## ordered SrCd0.5Hg0.5 [Fm-3m]
MACE-MPA-0 (machine-learned potential) results
mean atomic volume: 33.3 Å3/atom

## HfTiO4 [C2/m]
PBEsol results
mean atomic volume: 12.7 Å3/atom

## FeScBi2O6 [R3]
PBEsol results
mean atomic volume: 12.9 Å3/atom

## AgLiI2O6 [P3]
PBE results
mean atomic volume: 16.9 Å3/atom

## Al2InBP4 [P3m1]
PET-MAD-S 1.6+D3(BJ) (machine-learned potential) results
mean atomic volume: 19.3 Å3/atom

## In5P3As2 [R3m]
PBEsol results
mean atomic volume: 26.5 Å3/atom

## ordered Mg0.5Cd0.5S [P3m1]
PBEsol results
mean atomic volume: 23.6 Å3/atom

## D019 Co3Nb
PBE results
mean atomic volume: 12.0 Å3/atom

## MoTa2W3B2P2 [Pm]
PET-OMAD-S (machine-learned potential) results
remark: doubtful: it relaxed to a cell whose proportions differ from the given one's by over 8%
mean atomic volume: 13.0 Å3/atom

## Nb2LiKO6 [R3]
MACE-MPA-0 (machine-learned potential) results
mean atomic volume: 13.3 Å3/atom

## Fe2Re2HfMg [Pm]
PBEsol results
mean atomic volume: 14.8 Å3/atom

## H4SnN2F2 [C2/m]
r2SCAN+D3(BJ) results
mean atomic volume: 9.2 Å3/atom
expt.: volume 9.46 Å³/atom (293 K, diffraction)

## CuAl [P-6m2]
EAM (force field) results
remark: doubtful: it relaxed to a cell whose proportions differ from the given one's by over 8%
mean atomic volume: 14.3 Å3/atom
expt.: CuAl (C2/m): volume 14.03 Å³/atom (diffraction)

## Ga2In4P3Sb3 [Cm]
PBEsol results
mean atomic volume: 27.7 Å3/atom

## ordered Sn0.5Si0.5C [P-4m2]
optB88-vdW results
mean atomic volume: 13.3 Å3/atom

## beta-Ag2Te [P21/c]
SevenNet-l3i5 (machine-learned potential) results
mean atomic volume: 23.5 Å3/atom
expt.: volume 22.61 Å³/atom (diffraction)

## SnVH [P-6m2]
MACE-MPA-0 (machine-learned potential) results
remark: doubtful: it relaxed to a cell whose proportions differ from the given one's by over 8%
mean atomic volume: 13.0 Å3/atom

## Co2LaGeSi [I4mm]
PET-OMAD-S (machine-learned potential) results
mean atomic volume: 16.0 Å3/atom

## NaCl-type SnSe
LDA results
mean atomic volume: 25.5 Å3/atom
expt.: volume 27.27 Å³/atom (diffraction)

## D023 Al3Hf
LDA results
mean atomic volume: 16.3 Å3/atom

## Si12C10SnGe [Amm2]
PBEsol results
mean atomic volume: 11.8 Å3/atom

## Si4GeC3 [P3m1]
r2SCAN results
mean atomic volume: 13.4 Å3/atom

## Ti2CN [R-3m]
PBEsol results
mean atomic volume: 9.6 Å3/atom

## YLaO3 [C2/m]
r2SCAN results
mean atomic volume: 15.0 Å3/atom